DFT results

## Na3HF2 (No. 71)
DFT (PBEsol) results
low-frequency dielectric constant: 6.4

## MgCd2ZnS4 (No. 6)
DFT (PBEsol) results
low-frequency dielectric constant: 8.6

## Li2ZnGeTe4 (I-4)
DFT (PBEsol) results
remark: doubtful
low-frequency dielectric constant: 10.5

## SnGe2O6 (P-31m)
DFT (PBEsol) results
low-frequency dielectric constant: 13.5

## RbO2Cl (Cmcm)
r2SCAN meta-GGA results
low-frequency dielectric constant: 5.5

## Ba2LaTaO6 (No. 12), -3% equibiaxial strain in (001), other strain components zero
DFT (PBEsol) results
low-frequency dielectric constant: 29.2
observed: unstrained Ba(La0.5Ta0.5)O3 (alloy): static permittivity 37 (ceramic, microwave)

## Sr2P2O7 (No. 12)
r2SCAN meta-GGA results
low-frequency dielectric constant: 7.8
observed: Sr2P2O7 (α, Pnma): static permittivity 7.1 (ceramic, at microwave frequency)

## Zn2SiS4 (No. 227)
r2SCAN meta-GGA results
remark: doubtful
low-frequency dielectric constant: 18.2

## Li3Cl2At (Imm2)
r2SCAN meta-GGA results
low-frequency dielectric constant: 5.5

## MgV2O6 (No. 12), under biaxial strain of -1.6% in the (001) plane
DFT (PBEsol) results
remark: doubtful: this method may have relaxed the cell to another structure than the given one
low-frequency dielectric constant: 11.2

## orthorhombic InVO4
r2SCAN+D3(BJ)-ATM results
low-frequency dielectric constant: 8.8

## MgTiO3 (Cmcm), on the lattice of MgGeO3
r2SCAN meta-GGA results
low-frequency dielectric constant: 166.6
observed: unstrained MgTiO3 (R-3): static permittivity 18.2 (microwave dielectric measurement)

## RaSrSTe (No. 160)
DFT (PBEsol) results
low-frequency dielectric constant: 13.3

## MgZn2S3 (No. 36)
r2SCAN meta-GGA results
low-frequency dielectric constant: 7.7

## Zn4Al3GaAs4O4 (No. 1)
r2SCAN meta-GGA results
remark: doubtful
low-frequency dielectric constant: 13.5

## H4PbNCl3 (R3)
r2SCAN meta-GGA results
low-frequency dielectric constant: 16.5

## RbScO2 (No. 122), under 3 GPa pressure
r2SCAN+D3(BJ) results
low-frequency dielectric constant: 7.8

## Sr2TiSnO6 (No. 87)
DFT (PBEsol) results
low-frequency dielectric constant: 30.8

## KRbAsOF5 (No. 44)
DFT (PBEsol) results
low-frequency dielectric constant: 6.4

## BaSrSb2O4Cl2 (Amm2)
r2SCAN+D3(BJ)-ATM results
low-frequency dielectric constant: 10.7

## MgCdSSe (No. 156), under biaxial strain of +3% in the (0001) plane
r2SCAN meta-GGA results
low-frequency dielectric constant: 8.3

## B2PAs (No. 122), -1.5% uniaxial strain parallel to [110]
r2SCAN meta-GGA results
low-frequency dielectric constant: 9.2

## AgAlSe2 (No. 156)
r2SCAN+D3(BJ) results
low-frequency dielectric constant: 19.0

## Lu2Si2O7 (No. 14)
r2SCAN meta-GGA results
low-frequency dielectric constant: 9.0